DFT results

Crystal  Symmetry  Functional  Result  measured
CrZnF6  R-3, No. 148  r²SCAN+U  electron mass (in the ab plane) 15 m_e; electron mass (along c) 15 m_e  -
magnesium metastannate  I4/mcm, No. 140  DFT-r2SCAN  electron mass (in the ab plane) 0.26 m_e; electron mass (along c) 0.28 m_e  -
Si  Pbam  DFT-r2SCAN  electron mass (along c) 0.13 m_e; electron mass (along a) 1.4 m_e; electron mass (along b) 3.0 m_e  Si (Fd-3m): electron mass = 0.191 mₑ (the transverse mass); Si (phase not stated): electron mass = 0.19 m_e (lowest value of the anisotropic mass)
PtFrAtO6  P312, No. 149  DFT-r2SCAN  electron mass (in the ab plane) 4.7 m_e; electron mass (along c) 1.7 m_e  -
GaBa2AsTe5  Cmc2_1, No. 36  r²SCAN+rVV10  electron mass (along a) 0.14 m_e; electron mass (along c) 0.31 m_e; electron mass (along b) 0.67 m_e  -
VLiRbCl6  P312, No. 149  r²SCAN+U+rVV10  electron mass (in the ab plane) 16 m_e; electron mass (along c) 20 m_e  -
barium hydroxybromide  Pnma, No. 62  DFT-r2SCAN  electron mass (along b) 0.35 m_e; electron mass (along c) 0.43 m_e; electron mass (along a) 0.44 m_e  -
DyO2H2Br  P2_1/m, No. 11  r²SCAN+rVV10  electron mass (at 7° from [101]) 0.68 m_e; electron mass (along b) 1.0 m_e; electron mass (at 13° from [10−1]) 2.2 m_e  -